Calculated properties

hexagonal GdCl<sub>3</sub> | r2SCAN + spin-orbit coupling | magnetocrystalline anisotropy constant -0.082 MJ/m³ | magnetocrystalline energy -0.050 meV per magnetic atom
V<sub>5</sub>WMn<sub>6</sub> in Cmmm | r2SCAN + spin-orbit coupling | magnetocrystalline anisotropy constant 0.48 MJ/m³ | magnetocrystalline energy 0.044 meV per magnetic atom
Mo3Sb7 in Im-3m | rev-vdW-DF2 | heat of formation 0.01 eV atom⁻¹
Fm-3m PbSe(111) on Pnma SrH2(001) | r2SCAN+rVV10 with HSE06 band edges (remark: this method missed its lab check) | barrier height for electrons going from the substrate to the film -2.09 eV
MgCo<sub>4</sub>P<sub>2</sub> in P4<sub>2</sub>/mnm | r2SCAN + spin-orbit coupling | magnetocrystalline anisotropy constant -0.50 MJ/m³ | magnetocrystalline energy -0.064 meV per magnetic atom
La<sub>2</sub>MnAuC in P4/mmm | r2SCAN meta-GGA | principal EFG component V<sub>zz</sub> at the C site -1.08 ×10²¹ V/m²
quadruple perovskite CeCu₃Mn₄O₁₂ | r2SCAN meta-GGA | T<sub>Curie</sub> 465 K | mean-field ordering temperature 537 K | Curie–Weiss temperature 537 K | spin-wave bandwidth 125 meV | D<sub>sw</sub> 435 meV Å² | micromagnetic exchange constant 9.6 pJ/m
CaAu<sub>2</sub>Ga<sub>2</sub> in I4/mmm | r2SCAN meta-GGA | principal EFG component V<sub>zz</sub> at the Au site -11.3 ×10²¹ V/m² | asymmetry parameter of the electric field gradient at Au 0.00
La3YO6 in R-3, V on Y's site, site 3a at 0 0 0 | r2SCAN with HSE06 band edges | zero-phonon transition energy for electron capture by the q = +2 defect 3.04 eV | d<sub>FC</sub> (electron capture, initial charge state +2) 0.91 eV | average phonon energy for electron capture in charge state +2 68 meV | S (Huang–Rhys, lower bound) for e⁻ capture at q = +2 13.5 | classical barrier for electron capture by multiphonon emission at a center of charge +2 1.25 eV | peak emission energy E<sub>em</sub> for electron capture at charge +2 (if radiative) 2.13 eV
Ti<sub>2</sub>Sn in Pnma | r2SCAN + spin-orbit coupling | magnetocrystalline anisotropy constant 0.024 MJ/m³ | magnetocrystalline energy 0.0042 meV per magnetic atom
FeRhPtZn in F-43m | r2SCAN meta-GGA (remark: elastically unstable) | elastic constant C<sub>11</sub> 122 GPa
Ti<sub>2</sub>CrGa in P4/mmm | r2SCAN meta-GGA | mean spins by Hirshfeld partitioning (Cr) 1.05 μB
α-GeTe in R3m | PBEsol, Reuss's bound at 300 K, on the crystal relaxed again in that | bulk elastic modulus 40 GPa [experiment: bulk modulus 35 GPa (synchrotron powder XRD in a diamond anvil cell)]
K<sub>2</sub>AgVS<sub>4</sub> in Fddd, electron transport | r2SCAN + spin-orbit coupling (remark: The undoped crystal's own electrons and holes change the coefficient by 10 μV/K or more up to 10¹⁸ per cm³ at 900 K, and the second set's often at heavier doping and lower temperature too. Those values hang on the gap, and on giving electrons and holes the same relaxation time. r2SCAN usually makes a gap too narrow. HSE06 gives these bands a gap of 2.32 eV; The electrons are so heavy that they may hop rather than move in bands, which the calculation assumes) | peak relaxation-time-normalized power factor at 900 K 15 ×10¹⁰ W/(m K² s)
MgMnAu<sub>2</sub>O<sub>6</sub> in C2/c | r2SCAN+U | principal EFG component V<sub>zz</sub> at the Au site -7.79 ×10²¹ V/m² | asymmetry parameter of the electric field gradient at Au 0.53 | Au quadrupolar coupling magnitude 103 MHz | highest zero-field quadrupole resonance frequency of the Au nuclei 53.8 MHz
Ba3Sr3NbO8 in R-3m | r2SCAN meta-GGA | Sr quadrupolar coupling magnitude 70.1 MHz | highest zero-field quadrupole resonance frequency of the Sr nuclei 11.7 MHz | principal EFG component V<sub>zz</sub> at the Nb site 1.76 ×10²¹ V/m² | asymmetry parameter of the electric field gradient at Nb 0.00 | Nb quadrupolar coupling magnitude 13.6 MHz | highest zero-field quadrupole resonance frequency of the Nb nuclei 2.27 MHz
LaFeC<sub>2</sub> in Amm2 | r2SCAN + spin-orbit coupling | magnetocrystalline anisotropy constant 0.029 MJ/m³ | magnetocrystalline energy 0.010 meV per magnetic atom
Y<sub>2</sub>IrB<sub>10</sub> in Pbam | r2SCAN meta-GGA | lowest plasmon energy 18.64 eV | width of the energy range where the principal components of Re ε differ in sign 0.00 eV
amorphous Sb24Si12S64 | a learned potential (remark: the network and its density may be an artifact of the potential) | average number of nearest neighbors per atom 2.502
Na<sub>5</sub>CrCl<sub>8</sub> in Cmmm | r2SCAN + spin-orbit coupling | orbital moment μ<sub>L</sub> of Cr for b-axis magnetisation -0.015 Bohr magnetons | orbital moment of Cr for a-axis magnetisation -0.017 Bohr magnetons
FeCoIr6 in P4/mmm | r2SCAN + spin-orbit coupling | magnetocrystalline anisotropy constant 1.90 MJ/m³ | magnetocrystalline energy 0.65 meV per magnetic atom
Hf<sub>3</sub>O<sub>3</sub>N<sub>2</sub> in Cmcm, chromium incorporated on the hafnium sublattice (Cr<sub>Hf</sub>), 8f position, fractional coordinates 0, 0.14, 0.56, synthesis conditions most favouring the defect | r2SCAN with HSE06 band edges | E<sub>f</sub>(q = +2, E<sub>F</sub> = E<sub>VBM</sub>) 0.68 eV | E<sub>f</sub>(q = +1, E<sub>F</sub> = E<sub>VBM</sub>) 1.44 eV | E<sub>f</sub>(q = 0, E<sub>F</sub> = E<sub>VBM</sub>) 2.61 eV | E<sub>f</sub>(q = -1, E<sub>F</sub> = E<sub>VBM</sub>) 4.34 eV | E<sub>f</sub>(q = -2, E<sub>F</sub> = E<sub>VBM</sub>) 7.93 eV
BiTeBr/phosphorene vdW heterojunction | r2SCAN+rVV10 (remark: unreliable, as it has next to no gap) | interfacial dipole -0.009 eV
BiSnSbO<sub>6</sub> in P312, niobium incorporated on the tin sublattice (Nb<sub>Sn</sub>) | r2SCAN with HSE06 band edges (remark: further charges may be stable) | donor level (0/+) below E<sub>c</sub> 0.87 eV
K<sub>2</sub>Rh<sub>2</sub>NpS<sub>6</sub> in C2/m, Mössbauer hyperfine parameters of 237Np | r2SCAN meta-GGA | Np isomer shift relative to NpAl<sub>2</sub> -5 mm/s
Li<sub>2</sub>Ti<sub>6</sub>O<sub>13</sub> in C2/m, holes | HSE06 + spin-orbit coupling (remark: The holes are so heavy that they may hop rather than move in bands, which the calculation assumes) | peak relaxation-time-normalized power factor at 600 K 12 ×10¹⁰ W/(m K² s) | peak relaxation-time-normalized power factor at 900 K 14 ×10¹⁰ W/(m K² s)
BaIrAgIn2 in P4/mmm, 193Ir Mössbauer spectrum | r2SCAN meta-GGA | quadrupole splitting ΔE<sub>Q</sub> of Ir -0.48 mm/s | principal EFG component V<sub>zz</sub> at the Ir site -3.10 ×10²¹ V/m² | asymmetry parameter of the electric field gradient at Ir 0.00
Sc<sub>3</sub>Au in Immm, Mössbauer hyperfine parameters of 197Au | r2SCAN meta-GGA | quadrupole splitting ΔE<sub>Q</sub> of Au -1.87 mm/s | principal EFG component V<sub>zz</sub> at the Au site -15.7 ×10²¹ V/m² | asymmetry parameter of the electric field gradient at Au 0.88
ZrCl<sub>3</sub> in P6<sub>3</sub>/mcm | RPBE | atomic volume 39.6 Å³/atom [experiment: ZrCl3 (C2/m): volume 40.84 Å³/atom (diffraction)]
BiTeSe3 in P21/m | HSE06 + spin-orbit coupling | zero-doping Seebeck coefficient at room temperature in the third most conductive principal direction -8 uV/K
FeIrSi in Pnma, 193Ir Mössbauer spectrum | r2SCAN meta-GGA | quadrupole splitting ΔE<sub>Q</sub> of Ir 1.34 mm/s | principal EFG component V<sub>zz</sub> at the Ir site 8.65 ×10²¹ V/m² | asymmetry parameter of the electric field gradient at Ir 0.17
c-BN (111)B/CaCO<sub>3</sub> (0001) interface | r2SCAN+rVV10 | ideal work of separation 1.87 J m-2 | shortest nearest-neighbour distance across the interface 1.49 Å | interfacial dipole 2.84 eV